DFT results

PET-MAD-S 1.6 (machine-learned potential) run on cubic CdPo (F-43m, No. 216) (remark: without LO-TO splitting) finished: highest optical phonon frequency at Γ = 124 cm⁻¹
SevenNet-l3i5+D3(BJ) (machine-learned potential) run on Zn6S2Te3Se (P1) (remark: without LO-TO splitting) finished: highest optical phonon frequency at Γ = 298 cm⁻¹
LDA run on tetragonal CrGe2 (I4/mmm, No. 139), lattice parameters set to CrSi2 values (remark: without LO-TO splitting) finished: highest optical phonon frequency at Γ = 350 cm⁻¹
r2SCAN run on tetragonal KAgC2 (P4/mmm, No. 123), -2.25% biaxial strain parallel to (110) (remark: without LO-TO splitting) finished: highest optical phonon frequency at Γ = 2081 cm⁻¹; vs observed: unstrained KAgC2 (P4/mmm): highest zone-centre phonon = 1963 cm⁻¹ (Raman)
PET-OMat-S (machine-learned potential) run on BiInS2 (R3m) (remark: without LO-TO splitting) finished: highest optical phonon frequency at Γ = 230 cm⁻¹
r2SCAN run on B3 BeSe, +1% equibiaxial strain in (001), other strain components zero (remark: without LO-TO splitting) finished: highest optical phonon frequency at Γ = 483 cm⁻¹; vs observed: BeSe (F-43m): highest zone-centre phonon = 501 cm⁻¹ (film, Raman scattering)
PBEsol run on tetragonal RbCsS (P4/nmm, No. 129) (remark: without LO-TO splitting) finished: highest optical phonon frequency at Γ = 204 cm⁻¹
PBEsol run on tetragonal Sr2TiNbO6 (I4/m, No. 87) (remark: without LO-TO splitting) finished: highest optical phonon frequency at Γ = 782 cm⁻¹
PBEsol run on MgZn3S4 (C2/m) (remark: without LO-TO splitting) finished: highest optical phonon frequency at Γ = 309 cm⁻¹
PBEsol run on rhombohedral CaAl2P2 (R-3m, No. 166) (remark: without LO-TO splitting) finished: highest optical phonon frequency at Γ = 442 cm⁻¹
PBEsol run on CuBS2 (I-42d), +2.25% biaxial strain in the (100) plane, other dimensions held (remark: without LO-TO splitting) finished: highest optical phonon frequency at Γ = 623 cm⁻¹
r2SCAN run on tetragonal HgGaS2 (I4/mcm, No. 140), lattice parameters set to InGaS2 values (remark: without LO-TO splitting) finished: highest optical phonon frequency at Γ = 352 cm⁻¹